Simulation summary

Calculations on AlMnW (I4mm, tetragonal) with GGA-PBEsol yield a Debye temperature from elastic wave velocities of 465.8 K. Calculations on MnSb2 (I4/mcm) with GGA-PBEsol yield a Debye temperature from elastic wave velocities of 238.5 K. Calculations on InMoZr₂ (P4/mmm, tetragonal) with GGA-PBEsol yield a Debye temperature from elastic wave velocities of 295.2 K. With PET-OMat-S (machine-learned potential), we obtain for B₃CMn₈ (P422, tetragonal) a Debye temperature from elastic wave velocities of 613.9 K. Calculations on AgAsKRb (P2₁/m, monoclinic) with GGA-PBEsol yield a Debye temperature from elastic wave velocities of 169.5 K. With HISS+SOC, we obtain for BaO₈SrTe₂ (R3̄, rhombohedral) a Debye temperature from elastic wave velocities of 203.6 K. With GGA-PBEsol, we obtain for C₄HfNbW₂ (Pmm2, orthorhombic) a Debye temperature from elastic wave velocities of 583.8 K. Calculations on LiMgY₂ (P4mm, tetragonal) with GGA-PBEsol yield a Debye temperature from elastic wave velocities of 256.5 K. With GGA-PBEsol, we obtain for In₃N₆Sc₂Y (C2/m, monoclinic) a Debye temperature from elastic wave velocities of 550.4 K. With r²SCAN, we obtain for AgGa₂Ge (P4/mmm, tetragonal) (remark: doubtful: it relaxed to a cell whose proportions differ from the given one's by over 8%) a Debye temperature from elastic wave velocities of 101.1 K. With r²SCAN, we obtain for Y2Rh2Cu (Immm) a Debye temperature from elastic wave velocities of 264.6 K. With GGA-PBEsol, we obtain for PTeTi (Immm, orthorhombic) a Debye temperature from elastic wave velocities of 465.9 K. Calculations on TiMo2Pt (Ama2) with GGA-PBEsol yield a Debye temperature from elastic wave velocities of 396.1 K. With HSE06, we obtain for ClLa₂N (R3̄m, rhombohedral) a Debye temperature from elastic wave velocities of 295.1 K. Calculations on GeO₇Sc₂Ti (Cm, monoclinic) with GGA-PBEsol yield a Debye temperature from elastic wave velocities of 512.7 K. With GGA-PBEsol, we obtain for HfZrAs2S2 (Imm2) a Debye temperature from elastic wave velocities of 400.5 K. With GGA-PBEsol, we obtain for CsI₃Na₂ (P3̄m1, trigonal) a Debye temperature from elastic wave velocities of 129.8 K. With GGA-PBEsol, we obtain for CaGeAs2O8 (C2/m) a Debye temperature from elastic wave velocities of 479.1 K. Calculations on Li₂NaSe₉ (Imm2, orthorhombic) with GGA-PBEsol yield a Debye temperature from elastic wave velocities of 199.1 K. Calculations on AlCu₂Pt (P4/mmm, tetragonal) with GGA-PBEsol yield a Debye temperature from elastic wave velocities of 346.7 K. Calculations on SnPbGe2 (Pmc21) with GGA-PBEsol yield a Debye temperature from elastic wave velocities of 208.4 K. With HSE06, we obtain for CdCl₂F₂Rb₂ (I4/mmm, tetragonal) a Debye temperature from elastic wave velocities of 205.6 K. Calculations on Al₂Ga₃P₆Tl (P3m1, trigonal) with GGA-PBEsol yield a Debye temperature from elastic wave velocities of 382.7 K. With GGA-PBEsol, we obtain for N₂ScZr (R3̄m, rhombohedral) a Debye temperature from elastic wave velocities of 790.6 K. With GGA-PBEsol, we obtain for CaFeOS (P2₁, monoclinic) a Debye temperature from elastic wave velocities of 379.1 K. Calculations on strontium disilicide (SrSi₂) (Pnma, orthorhombic) with PET-OMAD-S (machine-learned potential) yield a Debye temperature from elastic wave velocities of 297.5 K. In experiments on SrSi2 (P4332), the Debye temperature is 380 K (polycrystal, from elastic constants, quoted from Hashimoto et al.). With GGA-PBEsol, we obtain for ScAlWO6 (P-31c) a Debye temperature from elastic wave velocities of 628.4 K. With optPBE-vdW, we obtain for O₂SiSnSr₆ (Fm3̄m, cubic) a Debye temperature from elastic wave velocities of 324.1 K. Calculations on BaMgAu2 (R-3m) with HSE03 yield a Debye temperature from elastic wave velocities of 168.6 K. Calculations on Ag₂IrPd₅ (P2/m, monoclinic) with GGA-PBEsol yield a Debye temperature from elastic wave velocities of 310.2 K. With GGA-PBEsol, we obtain for Zr2RhGe (P21/m) a Debye temperature from elastic wave velocities of 324.8 K. Calculations on In₂Rh (Fm3̄m, cubic) with GGA-PBEsol yield a Debye temperature from elastic wave velocities of 230.2 K.